DFT-PBE run on Cs₂SnPbCl₃Br₃ in Pm finished: volume per atom = 38 Å³/atom
PBE+U run on BaMnOF4 in Fdd2 finished: net magnetization = 0.4 Bohr magnetons per atom
hybrid DFT (HSE06) run on beta-H₂NiO₂ finished: largest local magnetic moment (spin contribution) = 1.739 μB [measured: ordered moment = 2 μB (beta, brucite type, powder, for Ni, neutron diffraction)]
HSE06@PBE run on ordered Ge₀.₅Si₀.₅O₂ in C222₁ finished: calculated smallest direct gap = 6.142 eV
DFT (LDA) run on ordered Na₀.₇₅Li₀.₂₅S in P3m1, (0001) plane strained biaxially by +2% finished: calculated smallest direct gap = 1.224 eV
optB88-vdW run on Cd₃Sn₂MgS₆ in P4mm (remark: doubtful) finished: average DOS within approximately ±0.4 eV of the Fermi level = 0.126 states/eV per atom
DFT-PBEsol run on RuCo in P3m1, (0001) plane strained biaxially by -1% finished: perpendicular strain ε_⊥ along the (0001) normal = 0.630 %
r²SCAN+rVV10 run on Ti3WIrCu5 in Amm2 finished: average DOS within approximately ±0.2 eV of the Fermi level = 0.641 states/eV per atom
PET-MAD-S 1.6 (machine-learned potential) run on rock salt GeS finished: polycrystalline shear modulus in the Voigt-Reuss-Hill approximation = 36.33 GPa, VRH-averaged elastic modulus E = 89.74 GPa, C11 = 156.5 GPa, C12 = 6.49 GPa, C44 = 21.32 GPa, Poisson's ratio from the Hill-averaged bulk and shear moduli = 0.235
WC run on PtAgCuAl in Pmmm, uniaxial [001] strain of +3.6% finished: average DOS within approximately ±0.2 eV of the Fermi level = 0.377 states/eV per atom
HSE06@PBE run on Ga3AlO6 in Cm, +3% biaxial strain in the (001) plane finished: calculated smallest direct gap = 4.031 eV [measured: Al0.5Ga1.5O3 (alloy, monoclinic beta, C2/m): band gap = 5.15 eV (film, XPS energy loss onset)]
DFT-PBE run on GaAl₂P₃ in Cm finished: volume per atom = 21 Å³/atom
DFT (LDA) run on rock salt LiCl in Fm-3m, (001) plane strained biaxially by +2% finished: mean clamped-ion dielectric constant = 3.063, n_∞ (orientational average) = 1.750, birefringence (n_e − n_o) = -0.007 [measured: unstrained LiCl (Fm-3m): electronic permittivity = 2.75 (optical), refractive index = 1.662 (at 589.3 nm, immersion method)]
DFT (LDA) run on HfSn2GeO8 in Cmm2 finished: reciprocal of the direction-averaged inverse hole effective mass = 1.538 m₀
DFT-PBEsol run on L10 NiFe, initial symmetry P4/mmm finished: average DOS within approximately ±0.2 eV of the Fermi level = 0.646 states/eV per atom, average Fermi velocity = 4.471 10⁵ m/s, near-E_F spin polarization = -42.92 %, largest local magnetic moment (spin contribution) = 2.625 μB [measured: Fe0.5Ni0.5 (alloy, Fm-3m): ordered moment = 2.54 μB (single crystal, for Fe, 300 K, disordered, neutron scattering)]
DFT (LDA) run on CuAu-ordered Al₀.₅Ga₀.₅N in P-4m2 finished: calculated smallest direct gap = 3.211 eV